formula & symmetry & system & method & remark & result & expt. \\
\hline
ordered Zr0.5Ti0.5N & P-6m2, No. 187 & - & DFT-PBEsol & - & electrical resistivity at 300 K 16 μΩ cm & - \\
W2InCsO8 & P-3m1, No. 164 & -2% isotropic strain within the (10-10) plane & WC & - & strain energy per atom 2.403 meV atom⁻¹; mean in-plane stress (negative in compression) -0.967 GPa & - \\
In2HgCu2Se3S2 & Cm, No. 8 & - & DFT-HSE06 & - & calculated VBM–CBM gap 0.7 eV & - \\
Sc3H2FBr3I3 & Cm & - & r²SCAN+D3(BJ) & - & calculated VBM–CBM gap 2.6 eV & - \\
AuGeP2 & I-42d & on the lattice of CuGeP2 & DFT-PBEsol & - & electronic density of states near the Fermi level (within about 0.2 eV) 0.451 states/eV per atom & - \\
Ir3Si & I4/mcm, No. 140 & - & WC & - & volume 14 A^3/atom & - \\
TaWC & Cm & - & r²SCAN+SOC & - & volume 13 A^3/atom & - \\
Sc2InYTe2 & P4mm, No. 99 & - & TM & doubtful: the cell and its end members may not have kept one structure & energy of mixing ΔE_mix (reference states: YScTe and InScTe, both in space group P4/nmm) 51.99 meV atom⁻¹ & - \\
ordered Mg0.5Cd0.5Se & P4/mmm, No. 123 & - & rev-vdW-DF2 & - & electronic density of states near the Fermi level (within about 0.2 eV) 0.173 states/eV per atom; mean carrier speed at the Fermi energy 3.262 10⁵ m/s & - \\
GaInS2 & R3m & - & DFT-r2SCAN & - & volumetric mass density 4.499 g/cm3; mean nearest-neighbour distance 2.651 Å; lattice parameter a 3.802 Å; lattice parameter c 22.00 Å; mean distance d_avg of the 6 nearest atoms from the Ga site 3.108 Å & - \\
ScGeIO6 & P312, No. 149 & - & HISS & doubtful & orientationally averaged effective hole mass (harmonic average) 0.597 m_0 & - \\
In4AuPd & P4/mmm, No. 123 & - & DFT-PBEsol & - & bulk modulus 82 GPa & - \\
NaSbTe2 & P4mm, No. 99 & - & DFT-PBEsol & - & heat of formation -0.4 eV/atom & - \\
Zn5LaP & P4/mmm, No. 123 & - & DFT-HSE06 & - & electronic density of states near the Fermi level (within about 0.2 eV) 0.418 states/eV per atom & - \\
Ag & Fm-3m & -1.5% biaxial strain in the (111) plane & DFT-r2SCAN & - & volume 17 A^3/atom & unstrained Ag (Fm-3m): volume = 17.05 Å³/atom (293 K, diffraction) \\
Pb2Sn2SSe3 & Pmm2 & +0.75% uniaxial strain along [010] & DFT-PBEsol & - & strain energy per atom 0.641 meV atom⁻¹; stress along the uniaxial loading direction (positive for tension) 1.014 GPa & - \\